Simulation summary

We ran PET-OMAD-S (machine-learned potential) on ZrTaMoSi$_6$ (P2, #3) and found that its VRH shear modulus G is 113.0 GPa, its Hill-averaged Young's modulus is 275.7 GPa, its Hill-averaged Poisson ratio is 0.220, its longitudinal wave velocity of the polycrystalline aggregate is 6.792 km s⁻¹, its S-wave velocity of the polycrystalline material is 4.070 km s⁻¹ and its elastic-constant Debye temperature T$_D$ is 549.6 K.
We ran r²SCAN+rVV10 on LuBr$_2$Cl (P1, #1) (cell parameters taken from InBr$_2$Cl) and found that its ⟨d$_{NN}$⟩ is 2.644 Å and its average nearest-neighbor distance at the 6-coordinate Lu site is 2.671 Å.
When Mg$_2$Pd (P-3m1, #164) is calculated with GGA-PBEsol (remark: without LO-TO splitting), the ω$_{max}$(Γ) is 340 cm^-1.
When AgBO$_2$ (C2/m, #12) is calculated with rev-vdW-DF2, the minimum optical phonon frequency ω$_{min}$ at the Γ point (imaginary modes negative) is 91.38 cm^-1.
We ran r²SCAN on Na$_2$YBiO$_4$ (P2/m, #10) (at 2.5 GPa) and found that its unit-cell parameter a is 5.804 Å, its lattice constant b is 3.427 Å, its lattice parameter c is 5.976 Å, its ρ is 6.060 g/cm3, its ⟨d$_{NN}$⟩ is 2.348 Å and its distance from bismuth to the closest atom in its first coordination shell is 2.378 Å.
When Sr$_2$CN$_2$I$_2$ (C2/m, #12) (cell parameters taken from Ba$_2$CN$_2$I$_2$) is calculated with HSE, the computed minimum direct energy gap is 4.815 eV.
When WGe$_5$C$_6$ (C222, #21) (at 6 GPa) is calculated with HSE, the N(E) within ~0.4 eV of E$_F$ is 0.261 states/eV per atom.
We ran PET-OMat-S (machine-learned potential) on Gd2Co2Si5Ge (Amm2) and found that its ΔE$_f$ is -0.65 eV per atom.
We ran TPSSh on Y$_2$Se$_3$ (R-3m, #166) (cell parameters taken from Sc$_2$Se$_3$) and found that its computed band gap is 1.81 eV.
When infinite-layer CaFeO$_2$ (P4/mmm, #123) (cell parameters taken from CaCuO$_2$) is calculated with r²SCAN+SOC, the N(E) within ~0.2 eV of E$_F$ is 0.313 states/eV per atom, the max. atomic spin moment m$_s$ is 3.281 μB and the largest magnitude of the atomic orbital moment μ$_L$ is 0.022 μB.
We ran r²SCAN on hcp Fe (under biaxial strain of -1.5% in the (11-20) plane) (remark: without LO-TO splitting) and found that its ω$_{max}$(Γ) is 366 cm^-1.
When Hf$_2$MnAu (P4/mmm, #123) is calculated with RPA@r²SCAN, the ΔE$_f$ is -0.33 eV per atom.
We ran r²SCAN+SOC on Au$_7$Ga (Fm-3m, #225) and found that its atomic volume is 17.2 A^3/atom.
Experiment gives unstrained Mg2SiO4 (Fd-3m) a volume of 9.36 Å³/atom (diffraction). When Mg2SiO4 (Fd-3m) (-3.6% biaxial strain in the (001) plane) is calculated with r²SCAN+D3(BJ), the atomic volume is 8.8 A^3/atom.
As measured, unstrained KGaSnS4 (cubic, Pa-3) has a band gap of 2.1 eV. We ran r²SCAN on KGaSnS$_4$ (I-4, #82) (+1.5% (001) biaxial strain, out-of-plane dimension fixed) and found that its computed band gap is 2.83 eV.
We ran r²SCAN on triclinic Mg$_2$V$_2$O$_7$ (uniaxial strain ε = +1.6% along [100]) (remark: without LO-TO splitting) and found that its ω$_{max}$(Γ) is 1034 cm^-1.